{"compound": "La5AgS8", "space_group": "I-4", "method": "DFT-PBEsol", "remark": "doubtful", "hole mass (harmonic mean over directions) [m_e]": 1.136}
{"compound": "ilmenite-type MgGeO3", "space_group": "R-3", "method": "DFT-r2SCAN", "hole mass (harmonic mean over directions) [m_e]": 1.935}
{"compound": "Sn2SeTe", "system": "isolated sheet, in-plane strain: -1%, biaxial", "method": "DFT-PBEsol", "hole mass (harmonic mean over directions) [m_e]": 0.066, "energy relative to the unstrained cell [meV/atom]": 1.889, "mean in-plane stress, positive in tension [N/m]": -0.641}
{"compound": "LaTiNbO6", "space_group": "P-31c", "method": "MS2", "hole mass (harmonic mean over directions) [m_e]": 0.938}
{"compound": "MoS2", "space_group": "P-6m2", "system": "at 2 GPa", "method": "DFT (LDA)", "hole mass (harmonic mean over directions) [m_e]": 0.734, "experiment": "MoS2 (2H, P63/mmc) at ambient pressure: hole mass 0.8 m_e (in the basal plane, 20 K, ARPES)"}
{"compound": "SrCdGe2As4", "space_group": "P1", "method": "DFT-r2SCAN", "hole mass (harmonic mean over directions) [m_e]": 0.622}
{"compound": "Ruddlesden-Popper Sr2TiO4", "space_group": "I4/mmm", "system": "+3% uniaxial strain along [110]", "method": "GLLB-SC", "remark": "doubtful", "hole mass (harmonic mean over directions) [m_e]": 2.181}
{"compound": "trigonal TlBaO6I", "space_group": "P312", "method": "r2SCAN-L", "remark": "doubtful", "hole mass (harmonic mean over directions) [m_e]": 5.548}